DFT results

When ordered Ge2.5Si0.5N4 [F-43m] (+1% (111) biaxial strain) is calculated with DFT (PBE) (remark: doubtful), the directional harmonic mean hole mass ⟨1/m_h*⟩⁻¹ is 0.715 m₀.
We ran DFT (PBEsol) on perovskite KNiF3 [Pm-3m] and found that its length of lattice vector a is 3.976 angstrom, its D_calc is 4.089 g/cm3 and its avg. NN distance r_NN is 2.153 angstrom. In the lab, it shows a = 4.013 Å (perovskite, cubic or pseudocubic cell) and a density of 3.99 g/cm³ (perovskite).
When Sn3Si5 [C2/c] (-3.6% uniaxial strain along [100]) is calculated with DFT (PBEsol), the calculated band gap is 0.19 eV.
We ran rev-vdW-DF2 on ordered WS0.5Se1.5 [P3m1] (-1.2% (0001) biaxial strain) and found that its directional harmonic mean hole mass ⟨1/m_h*⟩⁻¹ is 0.936 m₀, its energy relative to the unstrained structure is 4.565 meV atom⁻¹ and its average in-plane normal stress (+ tensile, − compressive) is -3.025 GPa.
When PbLaNi2S6 [Fm-3m] is calculated with DFT (r2SCAN), the cell volume per atom is 18.9 Å3/atom.
We ran AM05 on zinc-blende gallium nitride [F-43m] and found that its cell volume per atom is 11.5 Å3/atom. Measurements on GaN (P63mc) find a volume of 11.52 Å³/atom (diffraction).
We ran PET-MAD-S 1.6 (machine-learned potential) on Tl2ZnTiS4 [C2/m] and found that its cell volume per atom is 22.1 Å3/atom.
When NbTa2ReTe8 [P3m1] is calculated with rev-vdW-DF2, the cell volume per atom is 26.5 Å3/atom.
We ran DFT (PBEsol) on PdFe [Pm-3m] (on the lattice of CoFe) and found that its calculated band gap is 0.00 eV.
When SrAl2SnO6 [I-42m] (at 2 GPa) is calculated with DFT (r2SCAN), the cell volume per atom is 10.2 Å3/atom.
When TaNbC [P21/m] is calculated with DFT (PBE), the ΔE_f is -0.60 eV atom⁻¹.
We ran rigid-ion Morse (force field) on MgZn5O6 [R3] (-3% (10-10) biaxial strain) and found that its cell volume per atom is 11.5 Å3/atom.